Calculated properties

Y₃Ru₂Au [P4/mmm, tetragonal], -1.5% uniaxial strain along [100]; r2SCAN-L; atomic volume: 20.8 Å3/atom
Mg4SeTe3 [I-42m]; DFT-HSE06; calculated smallest direct gap: 3.103 eV
Hf2TeSeS8 [P-1]; HSE06+D3(BJ); E_form: -0.86 eV per atom
CsKH2S2 [Pm]; DFT-r2SCAN; average high-frequency dielectric constant: 2.689; direction-averaged n(0): 1.640
Ti₃Zn₂Cd [Cmmm, orthorhombic], on the lattice of Ti3Zn2Ga; DFT-r2SCAN; ⟨d_NN⟩: 2.722 Å; average distance from the Cd site to its 12 nearest neighbors: 2.807 Å
Sb3AlN3P [P3m1], on the lattice of In3AlN3P; HISS+SOC; electronic DOS in a window of about ±0.2 eV centered on the Fermi energy: 0.277 states/eV per atom
β-cristobalite SiO₂ [I4̄2d, tetragonal]; DFT-PBEsol; Θ_D (elastic): 470.9 K; vs experiment: SiO2 (amorphous): Debye temperature 498.5 K (298 K, from elastic constants, ultrasonic pulse)
LaPtZn [P6₃/mmc, hexagonal]; DFT-HSE06; atomic volume: 22.5 Å3/atom
Zr₂PbGeS₆Se₂ [Cm, monoclinic], +1% biaxial strain in the (100) plane; r2SCAN+D3(BJ); longest Zr–X distance (X = first-shell neighbor): 2.879 Å; strain perpendicular to the (100) plane: -1.079 %
MgHg2Zn3Te6 [P3m1], -3.6% uniaxial strain along [0001]; vdW-DF3-opt1; atomic volume: 30.9 Å3/atom
CaSnSeO6 [P312]; HISS+SOC; bulk elastic modulus: 121 GPa
CsCl-type CsI [Pm-3m], at 2 GPa; DFT-r2SCAN; VRH Poisson's ratio: 0.270; v_L (polycrystal): 2.752 km s⁻¹; transverse wave speed c_T in a polycrystalline solid: 1.544 km s⁻¹; Θ_D (elastic): 145.4 K; vs experiment: CsI (CsCl type, Pm-3m) at ambient pressure: longitudinal speed of sound 2.225 km/s (286 K, Hill average of single-crystal elastic constants, ultrasonic pulse), transverse speed of sound 1.276 km/s (286 K, Hill average of single-crystal elastic constants, ultrasonic pulse); CsI (Pm-3m) at ambient pressure: Poisson's ratio 0.255 (298 K, adiabatic, Hill average of single-crystal elastic constants, ultrasonic), Debye temperature 100 K
CsCaSb [P4/nmm, tetragonal], on the lattice of CsSrSb; DD-RSH-CAM; calculated bandgap: 1.99 eV
ZnAl4Sb4S [R3m]; DFT-PBEsol; lowest ω_opt(Γ) (< 0 if imaginary): 36.85 1/cm
Au₂CuSiTe₄ [I4̄, tetragonal]; PET-OMat-S (machine-learned potential); atomic volume: 28.8 Å3/atom
InGa₂N₂As [P3m1, trigonal], +3.6% biaxial strain in the (10-10) plane, other dimensions held; r2SCAN+SOC; calculated bandgap: 0.00 eV
Nb₂Si [I4/mcm, tetragonal], on the lattice of Zr2Si; DFT-r2SCAN; ⟨d_NN⟩: 2.748 Å; average distance from the Nb site to its 15 nearest neighbors: 3.218 Å
NbPt₂Zn₃ [P4/mmm, tetragonal]; DFT-PBEsol; lowest ω_opt(Γ) (< 0 if imaginary): 70.71 1/cm; e-ph resistivity at 300 K (I ∥ ab): 10.28 μΩ-cm; c-axis resistivity due to electron-phonon scattering at 300 K: 13.21 μΩ-cm; λ_ep: 0.233; electron mean free path at 300 K: 15.96 nm
SrAu2Ga [R-3m]; DFT-HSE06; E_form: -0.56 eV per atom
Ga4P2AsSb [P3m1]; GFN1-xTB (tight binding); atomic volume: 24.3 Å3/atom
SrTe [R3m]; DFT-PBEsol; calculated smallest direct gap: 2.252 eV; vs experiment: SrTe (Fm-3m): smallest direct gap 3.6 eV (optical spectroscopy)
LaCuC2 [Cmcm]; PET-OMat-S (machine-learned potential) (remark: without LO-TO splitting); highest-frequency Γ mode without LO–TO splitting: 1331 1/cm
Ca₂GeI₆ [R3̄m, rhombohedral]; DFT (LDA); E_form: -1.55 eV per atom
Ca₂AgIn [P4/mmm, tetragonal]; DFT-r2SCAN (remark: doubtful); avg. Fermi velocity v_F: 5.343 10⁵ m/s
MgScCu [P6̄2m, hexagonal], on the lattice of MgScRh; DFT-PBEsol; e-ph resistivity at 300 K (I ∥ ab): 56.33 μΩ-cm; c-axis resistivity due to electron-phonon scattering at 300 K: 28.28 μΩ-cm; λ_ep: 0.493; electron mean free path at 300 K: 3.221 nm
Nb₂Pd₂LiAg [Amm2, orthorhombic]; DFT-PBEsol; atomic volume: 15.6 Å3/atom
SrB₂HfO₆ [R3̄c, rhombohedral]; SevenNet-l3i5 (machine-learned potential); Hill shear modulus: 40.19 GPa; Young's modulus (Voigt–Reuss–Hill average): 106.4 GPa; C11: 211.4 GPa; C12: 69.02 GPa; C13: 65.89 GPa; C33: 117.6 GPa
PbSnTe₂ [R3m, rhombohedral], +2.4% uniaxial strain along [1-100], other dimensions held; DFT-HSE06; calculated bandgap: 0.76 eV
TiTaZn4 [P4/mmm]; DFT-PBEsol; atomic volume: 14.6 Å3/atom
Mn5Ge [P-3m1]; DFT (LDA); net magnetization: 0.25 Bohr magnetons per atom
In₂AlPTe₃ [Cm, monoclinic]; PET-OMat-S (machine-learned potential); atomic volume: 31.9 Å3/atom
Al4GaAs5 [Imm2]; PET-OMat-S (machine-learned potential); E_form: -0.45 eV per atom